First-principles data

compound; symmetry; case; theory; remark; result; measured
ordered W0.5Mo0.5; Cmmm; +3% biaxial strain in the (010) plane; LDA; without LO-TO splitting; ω_max(Γ) 234 1/cm; -
Cd2PbSnS4; Cmmm; -; PET-OMAD-S (machine-learned potential); -; volume 22.1 Å³ per atom; -
NiCu2Ag; P4/mmm; on the lattice of NiCu2Zn; PBE; -; "mean nearest-neighbor separation 2.549 Å; average distance from the Ag site to its 12 nearest neighbors 2.574 Å"; -
ordered AlSb0.5As0.5; R3m; -; PET-OMat-S (machine-learned potential); -; "VRH shear modulus G 32.03 GPa; VRH Young's modulus 80.85 GPa; elastic modulus C11 103.7 GPa; elastic modulus C12 34.56 GPa; elastic modulus C13 29.88 GPa; elastic modulus C33 114.4 GPa"; -
Ga2AlAs3; I-4m2; -; PBEsol; -; volume 23.1 Å³ per atom; -
Sn2Ge3Se3Te2; R3m; +2.4% uniaxial strain along [010]; PET-OMAD-S (machine-learned potential); -; volume 25.5 Å³ per atom; -
InCo3BiS2; R-3m; +3% biaxial strain in the (0001) plane; MACE-MPA-0 (machine-learned potential); -; "strain energy per atom 12.63 meV per atom; mean in-plane stress σ∥ (positive = tensile) 3.865 GPa"; -
MgHg2ZnS4; Pmm2; -; HSE06@PBE; -; computed energy gap 1.61 eV; -
SiS2; P2_1/c; +0.5% biaxial strain in the (100) plane; revPBE+D3(BJ); -; computed smallest direct gap 2.737 eV; -
Si6CGe5; P3m1; +0.8% biaxial strain in the (0001) plane; PBE; -; strain along the (0001) plane normal -0.293 %; -
Mg5S4Se; Imm2; -; r²SCAN; -; computed energy gap 3.62 eV; -
Ca3Cu2O4Cl2; I4/mmm; -0.5% biaxial strain in the (001) plane; PBEsol; -; volume 13.9 Å³ per atom; -
AgGaTe2; I-42d; -; PET-OMat-S (machine-learned potential); -; bulk modulus B0 40 GPa; bulk modulus = 35.7 GPa (chalcopyrite)
MnFe2Ni; C2/m; -; PET-OMat-S (machine-learned potential); -; lowest ω_opt(Γ) (< 0 if imaginary) 126.3 1/cm; -
SnWO5; I4mm; -; r²SCAN; -; volume 18.5 Å³ per atom; -
Ga2AlPAs2; P3m1; -; MACE-MPA-0 (machine-learned potential); -; heat of formation -0.42 eV atom⁻¹; -
Sn4SeSTe2; P2/m; on the lattice of Pb4SeSTe2; HSEsol; -; computed energy gap 0.00 eV; -
TmCrC2; Pnma; -; PBE; -; heat of formation -0.20 eV atom⁻¹; -
Zn3SO2; Cmc21; +1.5% biaxial strain in the (001) plane, other dimensions held; PBE; -; "mean nearest-neighbor separation 2.092 Å; min. Zn–1NN distance 2.037 Å; maximum distance from Zn to its first-shell neighbors 2.046 Å"; -
alpha-quartz SiO2; P3221; -1.2% biaxial strain in the (0001) plane; HSE06@PBE; -; computed smallest direct gap 8.019 eV; unstrained SiO2 (P42/mnm): optical gap = 8.75 eV (single crystal, 290 K, optical absorption threshold)
Sr2RuNbO6; P4/mmm; at 1.5 GPa; r²SCAN; doubtful; magnetic moment 0.10 Bohr magnetons per atom; -
CuAlC2O6; R-3; -; PBEsol; -; lowest ω_opt(Γ) (< 0 if imaginary) 96.21 1/cm; -
NbP; I4_1md; +0.75% biaxial strain in the (001) plane; PBEsol; -; strain along the (001) plane normal -0.766 %; -
HfNbGe2O8; I-4m2; -; r²SCAN; doubtful: it includes the strain energy of another functional's geometry; heat of formation -2.44 eV atom⁻¹; -